DFT results

Calculations on TaWN2 (space group No. 25) (-1.5% isotropic strain within the (001) plane) with PBE yield a volume per atom of 10 Å3/atom.
With PBE+D3(BJ), we obtain for Zn2SO4 (space group No. 13) (+1.5% isotropic strain within the (001) plane) a volume per atom of 14 Å3/atom.
Calculations on wolframite InNbO4 (+1.8% shear deformation between [001] and [010]) with PBE yield a mean NN distance of 1.967 angstrom, a minimum first-shell distance around O of 1.894 angstrom and a maximum first-shell bond length around oxygen of 2.185 angstrom.
With PET-MAD-S 1.6 (machine-learned potential), we obtain for Al5Sb3As2 (space group I-4m2) an arithmetic mean of the Voigt and Reuss shear moduli of 33.12 GPa, an E_Hill of 83.18 GPa, a second-order elastic constant C11 of 106.0 GPa, a second-order elastic constant C12 of 22.16 GPa, a second-order elastic constant C13 of 41.97 GPa and a second-order elastic constant C33 of 86.80 GPa.
Calculations on Gd2O2Te (space group No. 139) with PBEsol yield a harmonic mean of the directional hole effective masses of 0.412 m_0 and a largest on-site spin moment of 6.772 μ_B.
With RPBE, we obtain for MnPTe3 (space group C2/m) a net magnetic moment μ of 0.8 μB per atom.
Calculations on InGa5As3Sb3 (space group No. 8) with SevenNet-0 (machine-learned potential) yield a bulk modulus of 44 GPa.
With rigid-ion Morse (force field), we obtain for ZrGeSi2O8 (space group No. 156) a lowest zone-centre optic mode frequency (negative when imaginary) of -205.1 cm^-1.
Calculations on α-quartz SiO2 (+0.75% isotropic strain within the (0001) plane) with PBEsol yield a (0001) out-of-plane strain of -0.082 %.
With PBE, we obtain for Co2Br3I (space group No. 187) an electronic density of states near the Fermi level (within about 0.2 eV) of 1.648 states/eV per atom, a degree of spin polarisation around E_F of -71.64 % and a largest on-site spin moment of 1.141 μ_B.
Calculations on MnFePd3Ni3 (space group No. 115) with PET-OMat-S (machine-learned potential) yield a formation energy of -0.1 eV per atom.
Calculations on β-quartz GeO2 with r2SCAN yield a volume per atom of 16 Å3/atom. In experiments on GeO2 (P42/mnm), the volume is 9.20 Å³/atom (diffraction).
Calculations on 3R-NbSe2 (-4.5% isotropic strain within the (0001) plane) with PBE+D3(BJ) yield a lattice constant a of 3.262 angstrom, a cell parameter along the c axis of 18.88 angstrom, a ρ_calc of 7.181 g/cm^3, a mean NN distance of 2.563 angstrom, a minimum first-shell distance around Nb of 2.562 angstrom and a maximum first-shell bond length around niobium of 2.565 angstrom. Experimentally, unstrained NbSe2 (2H, P63/mmc) has a density of 6.3 g/cm³. Experimentally, unstrained NbSe2 (3R, R3m) has a = 3.45 Å.
Calculations on TiGe2TaO6 (space group No. 225) (external pressure of 8 GPa) with optB86b-vdW yield an electronic density of states near the Fermi level (within about 0.2 eV) of 0.423 states/eV per atom.
Calculations on Ta3VO10 (space group Pm) with rev-vdW-DF2 yield a calculated direct band gap of 2.155 eV.
Calculations on Os2P3C (space group No. 31) (external pressure of 8 GPa) with PBE yield a volume per atom of 14 Å3/atom.
Calculations on Mg2Zn3O5 (space group No. 160) with PBEsol+D3(BJ) yield an electron effective mass of 0.21 m_0.
Calculations on Cd3SeTe2 (space group No. 156) (external pressure of 4.5 GPa) with SCAN yield a calculated direct band gap of 0.754 eV.
With LDA (VWN), we obtain for MgTe (space group No. 225) (under uniaxial strain of +2% in the [111] direction, other dimensions fixed) a calculated E_g of 0.3 eV. Measurements on unstrained MgTe (F-43m) find a band gap of 3.5 eV (quoted in the Experimental column of Table 1).
Calculations on GaN (space group No. 187) with PBE yield a volume per atom of 10 Å3/atom. Experiment gives GaN (P63mc) a volume of 11.52 Å³/atom (diffraction).
Calculations on Mn2NiAu (space group No. 123) with LDA yield a net magnetic moment μ of 2.0 μB per atom.
Calculations on cubic K2SeBr6 (space group No. 225) with r²SCAN+rVV10 (remark: doubtful) yield a harmonic mean of the directional hole effective masses of 1.167 m_0.
With PBEsol, we obtain for TiNbSi4 (space group No. 38) (+1.5% axial strain in the [001] direction) a volume per atom of 14 Å3/atom.
Calculations on monoclinic Ag2CO3 (-2.4% axial strain in the [010] direction) with WC yield an electron effective mass of 0.81 m_0.
With rev-vdW-DF2, we obtain for VReSe4 (space group No. 187) (external pressure of 4.5 GPa) an electronic density of states near the Fermi level (within about 0.2 eV) of 0.856 states/eV per atom and a largest on-site spin moment of 0.000 μ_B.
Calculations on CdSn3O4 (space group No. 221) with PBE yield a calculated E_g of 0.0 eV.
With LAK, we obtain for Pb3HfZr2O9 (space group No. 156) (+1.5% isotropic strain within the (0001) plane) (remark: doubtful) a harmonic mean of the directional hole effective masses of 1.835 m_0.
With PBEsol, we obtain for ZrSiC2 (space group No. 156) (remark: doubtful) an electron effective mass of 0.23 m_0.
With rev-vdW-DF2, we obtain for orthorhombic LaScO3 (space group No. 62) a volume per atom of 13 Å3/atom. Experimentally, it has a volume of 13.31 Å³/atom (diffraction).
Calculations on In2AlP2As (space group No. 156) with GFN1-xTB (tight binding) yield a second-order elastic constant C44 of 16.77 GPa, a Poisson's ratio (Voigt–Reuss–Hill average) of 0.345, a theoretical Vickers hardness (H_v, empirical model) of 3.264 GPa, a longitudinal sound speed in the polycrystalline material of 4.560 km/s, a polycrystalline transverse sound velocity of 2.218 km/s and a Debye temperature from elastic constants of 254.5 K.
Calculations on fcc Cu with revTPSS yield a second-order elastic constant C44 of 106.9 GPa, a Poisson's ratio (Voigt–Reuss–Hill average) of 0.333, a longitudinal sound speed in the polycrystalline material of 5.325 km/s, a polycrystalline transverse sound velocity of 2.665 km/s and a Debye temperature from elastic constants of 397.8 K. When Cu (Fm-3m) is measured, the C44 is 75.1 GPa (fcc, single crystal, 298 K), the Poisson's ratio is 0.34 (fcc, 293 K), the longitudinal speed of sound is 4.76 km/s (polycrystal, 295 K), the transverse speed of sound is 2.27 km/s (approximate) and the Debye temperature is 330 K (single crystal, from elastic constants, from literature single-crystal elastic constants).
With r2SCAN, we obtain for Hf2WMoSi8 (space group No. 35) (lattice parameters set to Ta2WMoSi8 values) a mean NN distance of 2.576 angstrom and a mean distance between the hafnium site and the 10 closest atoms of 2.685 angstrom.